DFT results

crystal	symmetry	system	method	remark	result	expt.
Rb₄Au₇Sn₂	R3̄m	-	PBEsol+D3(BJ)	-	mean density of states in a window of roughly ±0.4 eV centred on E_F 0.257 states/eV per atom	-
CoAg	P6̄m2	-	DFT (PBE)	-	mean density of states in a window of roughly ±0.2 eV centred on E_F 0.999 states/eV per atom; average v_F 3.371 10⁵ m/s; spin polarisation near the Fermi level -70.45 %; max. atomic spin moment m_s 1.830 μB	-
MgZnO₂	-	film with its surfaces parallel to the (112̄0) planes, approx. thickness: 8 Å, orientation: {110} (parent cubic basis)	DFT (PBE)	-	EA 3.49 eV	-
Ni3S2	R32	(0001) surface, 4.7 Å film	DFT (PBEsol)	-	surface energy per unit area 1.54 J m⁻²	-
Ga₂AlAs₃	P3m1	neutral antisite Ga on the As sublattice (next to 1 Al and 3 Ga), 54 atoms/cell	optB86b-vdW	-	calculated E_gap (HOMO-LUMO) 0.000 eV	-
Si3GeSn2	Imm2	(100) surface, 8.2 Å film, hydrogen-capped	DFT (PBEsol)	-	nucleus-to-nucleus film thickness excluding hydrogen atoms 6.286 Å; minimum pair distance r_min (H atoms omitted) 2.342 Å	-
orthorhombic MgSiN₂	-	substitutional Au on the Mg site, sublattice concentration 1/8	vdW-DF-C09	doubtful	net spin magnetisation per cell 0.156 μB; max. atomic spin moment m_s 0.047 μB	-
CrF2	P21/c	(010) surface, 4.6 Å film	PBEsol+U	-	max. atomic spin moment m_s 3.731 μB	-
IrRhAl₂	P4/mmm	-	r2SCAN+rVV10	doubtful: it includes the strain energy of another functional's geometry	ΔE_f -1.11 eV per atom	-
rock-salt KCl	Fm-3m	-	DFT (r2SCAN)	doubtful: it includes the strain energy of another functional's geometry	ΔE_f -2.22 eV per atom	formation enthalpy = -436 kJ/mol (NaCl type)
ScHO₂	Cmc2₁	atomically thin sheet, number of layers: 1	GLLB-SC	-	electron band mass 1.57 m_0	-
KAlF4	I-4m2	(100) surface, 7.3 Å film	HSE06@PBE	-	calculated min. direct gap 8.557 eV	-
Cd₄SSeTe₂(0 1 0) surface	Cm	4.4 Å thick film	DFT (PBEsol)	-	average nearest-neighbor distance 2.565 Å; vertical distance between the film's topmost and bottommost nuclei 3.029 Å; minimum interatomic distance 2.455 Å	-
beta-brass (CuZn)	-	(1 1 0) surface, 6.3 Å thick film	DFT (PBE)	-	average nearest-neighbor distance 2.548 Å; vertical distance between the film's topmost and bottommost nuclei 4.439 Å; minimum interatomic distance 2.529 Å	-
TaNbAsP	Pc	-	DFT (r2SCAN)	-	lattice parameter a 4.803 Å; b-axis length 4.797 Å; lattice parameter c 6.258 Å; crystal density 9.467 g/cc; average nearest-neighbor distance 2.557 Å; angle β between the conventional lattice vectors a and c 112.5 degrees	-
Au₃Bi	Pmmn	-	PET-MAD-S 1.6 (machine-learned potential)	doubtful: it relaxed to a cell whose proportions differ from the given one's by over 8%	average volume per atom 21.1 A^3/atom	-
Lu	P63/mmc	(0001) surface, 8.0 Å film	DFT (PBEsol)	-	average nearest-neighbor distance 3.301 Å; vertical distance between the film's topmost and bottommost nuclei 5.266 Å; minimum interatomic distance 3.301 Å	-
Cs₂GeCl₆	-	film with its surfaces parallel to the (111) planes, around 11 Å in thickness	DFT (LDA)	-	valence band maximum below the vacuum level 6.70 eV	-
Hg₃Bi₂S₂Cl₈	C2/m	-	r2SCAN+D3(BJ)	-	average volume per atom 26.7 A^3/atom	volume = 26.40 Å³/atom (293 K, diffraction)
BiVC2	P3m1	sheet, 2 layers	vdW-DF-C09	-	calculated band-gap energy 0.00 eV	-
TiGe2SiO8	Pmmn	-	DFT (PBEsol)	-	electron band mass 0.94 m_0	-
NaAg₃Li₄S₄	P4̄3m	-	SevenNet-0 (machine-learned potential)	-	G_H 13.23 GPa; Hill-averaged Young's modulus 36.16 GPa; highest Γ-point phonon frequency of the simulation cell 282.7 cm-1; E_mix (ref. NaLiS and AgLiS, both F4̄3m) -8.424 meV/atom; Poisson's ratio (Hill) 0.367; longitudinal sound velocity v_l (polycrystalline) 4.123 km s⁻¹	-
Sn2Ge3SiN8	Cm	neutral N vacancy (site 6 of 6), 28-atom cell	optB88-vdW	-	calculated max. energy gap near E_F 1.094 eV; calculated E_gap (HOMO-LUMO) 0.000 eV	-
W₂Mo₃(1 0 0) surface	C2/m	12.9 Å thick film	DFT (LDA)	-	mean density of states in a window of roughly ±0.2 eV centred on E_F 0.755 states/eV per atom	-